With hybrid DFT (HSE06), we obtain for CuNiIn3 [P3m1, #156] a calculated band gap of 0.00 eV.

Calculations on rock-salt BaO [Fm-3m] with DSH yield a calculated band gap of 4.61 eV. Measurements on it find a band gap of 3.8 eV (cubic, 300 K).

With DFT (r2SCAN), we obtain for CsNa2P [Pmmn, #59] a calculated band gap of 0.74 eV.

With HSEsol, we obtain for Mg5SeTe4 [I-4m2, #119] (biaxial ε_∥ = -3%, (001) plane) a calculated band gap of 2.88 eV.

With DFT (PBEsol), we obtain for Re2CoGa [F-43m, #216] (at the lattice parameters of Mn2CoGa) a calculated band gap of 0.00 eV.

Calculations on ordered chalcopyrite ZnSnP2 (biaxial ε_∥ = +2%, (001) plane) with DFT (PBEsol) yield a calculated band gap of 0.61 eV. As measured, unstrained ZnSnP2 (chalcopyrite, I-42d) has a band gap of 1.45 eV.

Calculations on zircon-type LuVO4 (biaxial ε_∥ = +1.6%, (001) plane) with DFT (r2SCAN) yield a calculated band gap of 3.34 eV. In the lab, unstrained LuVO4 (I41/amd) shows a band gap of 3.79 eV (normal-incidence reflectance maximum).

With DFT (r2SCAN), we obtain for TaTiPd2Cu2Al2 [P-4m2, #115] a calculated band gap of 0.00 eV.

With rVV10, we obtain for ZrPtS3Te [P3m1, #156] (+1% biaxial strain parallel to (0001), zero out-of-plane strain) (remark: doubtful: the gap is so narrow that the bands may be crossed or inverted) a calculated band gap of 0.11 eV.

With hybrid DFT (HSE06), we obtain for PtAg [P-3m1, #164] (at the lattice parameters of AuAg) a calculated band gap of 0.00 eV.

Calculations on GeSiS4 [I-4, #82] with TASK yield a calculated band gap of 3.24 eV.

Calculations on Zr3TiP2Te4 [Pm, #6] (at the lattice parameters of Zr3TiP2Se4) with HSE06+D3(BJ) yield a calculated band gap of 0.00 eV.